{"formula": "YAgAl4Ge2", "sg": "R-3m, rhombohedral", "xc": "SevenNet-0 (machine-learned potential)", "minimum optical phonon frequency ω_min at the Γ point (imaginary modes negative) [cm^-1]": 26.53}
{"formula": "RbSO4F", "sg": "P-1, triclinic", "case": "O-site Cl (Cl_O) (site 4 of 4), 1/16 substitution", "xc": "optB88-vdW", "total magnetic moment per cell [μB]": 1.001, "maximum local spin moment [μB]": 0.437}
{"formula": "Sr2AuBi", "case": "(110) film, approximately 8 Å thick, with Sb on the outermost Bi sites", "xc": "LDA", "calculated energy gap [eV]": 0.00}
{"formula": "Ba3FeSn2O9", "sg": "P-3m1, trigonal", "case": "Ba-site Ca (Ca_Ba) (site 2 of 2), 1/9 substitution", "xc": "PBEsol", "density of states within about 0.4 eV of the Fermi energy [states/eV per atom]": 0.169, "spin polarization near the Fermi level [%]": 5.29, "total magnetic moment per cell [μB]": 12, "maximum local spin moment [μB]": 3.101}
{"formula": "YCo3NiSn6", "sg": "Cm, monoclinic", "xc": "MACE-MPA-0 (machine-learned potential)", "shear modulus (VRH average) [GPa]": 43.71, "isotropic Young's modulus in the Voigt–Reuss–Hill (VRH) scheme [GPa]": 113.8, "highest zone-center phonon frequency of the computed cell [cm^-1]": 234.2, "E_mix (ref. YCo4Sn6 and YNi4Sn6, both I-42m) [meV atom⁻¹]": -4.153, "Poisson's ratio (Hill)": 0.302, "longitudinal sound velocity v_l (polycrystalline) [km s⁻¹]": 4.347}
{"formula": "CoAuCu4Sn6", "sg": "P-3m1, trigonal", "xc": "PBEsol", "formation energy per atom [eV atom⁻¹]": -0.09}
{"formula": "CsHgFCl2", "sg": "P21/m, monoclinic", "xc": "optB88-vdW", "electron band mass [m0]": 0.53}
{"formula": "SrAuBi", "sg": "F-43m, cubic", "case": "neutral Au vacancy defect (Vac_Au), 24-atom supercell, referenced to the pure elements", "xc": "PET-MAD-S 1.6 (machine-learned potential)", "E_f [eV]": 0.35}
{"formula": "Hf3Zr2SSe9", "sg": "P3m1, trigonal", "case": "Se-site Bi (Bi_Se) (site 1 of 9), 1/36 substitution", "xc": "rVV10", "substitution energy [eV]": 2.48}
{"formula": "BaSrFe2Rh2P4", "sg": "C222, orthorhombic", "xc": "WC", "remark": "doubtful: it includes the strain energy of another functional's geometry", "E_mix (ref. BaFeRhP2 and SrFeRhP2, both I-4m2) [meV atom⁻¹]": 6.585}
{"formula": "TaNiGa", "sg": "P-62m, hexagonal", "case": "(10-10) face, 10.9 Å thick film", "xc": "HISS", "calculated energy gap [eV]": 0.00}
{"formula": "Co2Pd3Ni4", "sg": "C2/m, monoclinic", "case": "(001) face, 16.5 Å thick film", "xc": "r²SCAN", "density of states within about 0.2 eV of the Fermi energy [states/eV per atom]": 0.964, "spin polarization near the Fermi level [%]": -73.82, "maximum local spin moment [μB]": 2.239}
{"formula": "Zn3V2O8", "sg": "Cmce", "expt.": "band gap = 2.96 eV (powder, UV-vis absorption edge with integrating sphere)", "xc": "HSE06", "calculated max. energy gap near E_F [eV]": 4.327, "calculated occupied-unoccupied gap [eV]": 4.327}
{"formula": "Au2AgInSb", "sg": "P3m1, trigonal", "case": "(11-20) face, 6.4 Å thick film", "xc": "HSE06", "remark": "doubtful: it includes the strain energy of another functional's geometry", "surface energy γ [J/m²]": 0.47}
{"formula": "L12 Ni3Ge", "case": "Ge-site Rh (Rh_Ge), 1/8 substitution", "xc": "optPBE-vdW", "density of states within about 0.4 eV of the Fermi energy [states/eV per atom]": 0.990}
{"formula": "NaO2Cl", "sg": "C2/c, monoclinic", "case": "(100) face, 11.6 Å thick film", "xc": "HSE06", "electron affinity [eV]": 1.58}